We ran HISS on Cd₃ZnS₂Se₂ in R3m and found that its calculated energy gap is 2.2 eV. We ran DFT-PBEsol on In₃Ga₂AlP₆ in P4̄m2 and found that its electron effective mass is 0.11 m_e. When ZnGa₇ in Fm3̄m is calculated with DFT-HSE06, the calculated energy gap is 0.0 eV. We ran DFT-PBEsol on In₃Al₂P₃Sb₂ in R3m (+2.25% shear, axes [112̄0] and [0001]) and found that its lowest zone-centre optic mode frequency (negative when imaginary) is 27.86 cm⁻¹. We ran r²SCAN+rVV10 on Heusler MnCo₂Sn (-3% strain applied along the [110] axis) and found that its volume is 13 Å^3/atom. In the lab, unstrained MnCo2Sn (Fm-3m) shows a volume of 13.57 Å³/atom (diffraction). We ran BLYP+D3(BJ) on Zn5S4Te in I-4 (remark: doubtful: it includes the strain energy of another functional's geometry) and found that its E_f is -0.9 eV atom⁻¹. We ran DFT-HSE06 on SrBi₅ in C2/m and found that its calculated energy gap is 0.0 eV. When Tl₂HgSiSe₄ in I4̄2m (+2.4% shear, axes [110] and [001]) is calculated with DFT-HSE06, the calculated Eg (direct) is 1.472 eV, the strain energy per atom is 0.313 meV/atom and the shear stress σs is 0.159 GPa. When CaSnTe2 in P4/mmm is calculated with MS-PBEl (remark: doubtful: the gap is so narrow that the bands may be inverted), the electron effective mass is 0.08 m_e. We ran WC on LiMgHgAs in F4̄3m (remark: without LO-TO splitting) and found that its highest phonon wavenumber at q = 0 (without LO–TO splitting) is 258 cm⁻¹. When SnPb₃ in R3m is calculated with DFT-PBEsol, the N(E) within ~0.4 eV of EF is 0.254 states/eV per atom and the ω_max(Γ) of the simulation cell is 140.6 cm⁻¹. When W2N in P63/mmc is calculated with DFT-PBEsol, the room-temperature resistivity is 22 micro-ohm cm. In experiments on W2N (β, Fm-3m), the resistivity is 71 μΩ cm (298 K). When SrNiCu₂ in R3m is calculated with DFT-PBEsol, the volume is 19 Å^3/atom. We ran r²SCAN+rVV10 on MnAlF5 in Immm (+0.8% biaxial strain in the (100) plane) and found that its magnetic moment is 0.7 μB/atom. When Mg₄NbS₅ in I4/m is calculated with AM05, the N(E) within ~0.4 eV of EF is 0.467 states/eV per atom. When ZnBi₂TiO₆ in R3 is calculated with DFT-PBEsol, the static εr is 40. When Ta₆V₂CrCo₃ in Immm is calculated with PBEsol+DMFT, the largest paramagnetic-state d-shell local moment at long times is 0.500 μ_B, the largest instantaneous d-shell magnetic moment is 1.792 μ_B and the QP mass enhancement is 1.522. We ran DFT-HSE06 on Ti3Fe2Ga in P4/mmm and found that its C33 is 221.1 GPa, its C44 is 116.0 GPa, its isotropic Poisson ratio (VRH) is 0.260, its longitudinal wave velocity of the polycrystalline aggregate is 6.814 km/s, its transverse acoustic velocity vT in polycrystalline form is 3.882 km/s and its Debye characteristic temperature from elastic data is 539.1 K. When NaAcTe₂ in P6₃/mmc is calculated with DFT-HSE06, the calculated energy gap is 2.2 eV. When SrZnCdGeSi in C2 is calculated with DFT-PBEsol, the volume is 21 Å^3/atom. We ran r²SCAN+rVV10 on Ir₂Ni in P3̄m1 (-1% strain applied along the [112̄0] axis) and found that its magnetic moment is 0.2 μB/atom. We ran DFT-r2SCAN on Ca₂LaRuO₆ in P1̄ (using the Ba₂LaRuO₆ cell parameters) and found that its magnetic moment is 0.3 μB/atom. We ran MS2 on Nb2IrPd in P4/mmm and found that its calculated energy gap is 0.0 eV. We ran DFT-HSE06 on zirconium germanate in I4₁md (using the ZrPbO₄ cell parameters) (remark: without LO-TO splitting) and found that its highest phonon wavenumber at q = 0 (without LO–TO splitting) is 649 cm⁻¹. As measured, unstrained ZrGeO4 (I41/a) has a highest zone-centre phonon of 802 cm⁻¹ (powder, Raman spectroscopy). We ran DFT (LDA) on CsBrF₂ in P6₃/mmc and found that its direction-averaged optical dielectric constant is 2.364, its static refractive index n(0) averaged over directions is 1.538 and its birefringence n∥ − n⊥ relative to the optic axis is 0.174. We ran DFT-r2SCAN on Li2O in Pnma (-2.4% biaxial strain in the (001) plane) and found that its lattice constant a is 4.933 Å, its lattice parameter b is 3.016 Å, its cell length c is 5.879 Å, its crystallographic density Dx is 2.269 g/cm3, its mean nearest-neighbor separation is 1.930 Å and its shortest Li nearest-neighbour distance is 1.919 Å. In the lab, unstrained Li2O (CaF2 type, Fm-3m) shows a density of 2.013 g/cm³. When Cu₂CdPbSTe₃ in Cm (using the Cu₂CdGeSTe₃ cell parameters) is calculated with AM05, the N(E) within ~0.2 eV of EF is 0.158 states/eV per atom. We ran DFT (LDA) on Pb3CdTe4 in C2/m and found that its arithmetic mean of the Voigt and Reuss shear moduli is 23.43 GPa, its E_VRH is 60.95 GPa, its isotropic Poisson ratio (VRH) is 0.301, its longitudinal wave velocity of the polycrystalline aggregate is 3.124 km/s, its transverse acoustic velocity vT in polycrystalline form is 1.668 km/s and its Debye characteristic temperature from elastic data is 177.2 K. We ran OFR2 on AgYS₂ in I4₁/amd and found that its volume is 21 Å^3/atom. When Sn₂Ge₃SeTe₄ in R3m ((112̄0) plane strained biaxially by -1.6%) is calculated with DFT-HSE06, the calculated energy gap is 0.4 eV. We ran DFT-PBEsol on NaCl-type barium telluride ((001) plane strained biaxially by +0.75%) (remark: without LO-TO splitting) and found that its highest phonon wavenumber at q = 0 (without LO–TO splitting) is 98 cm⁻¹. We ran PET-OMat-S (machine-learned potential) on Zn4Cu2Ga in I4/mmm and found that its lowest zone-centre optic mode frequency (negative when imaginary) is -59.08 cm⁻¹.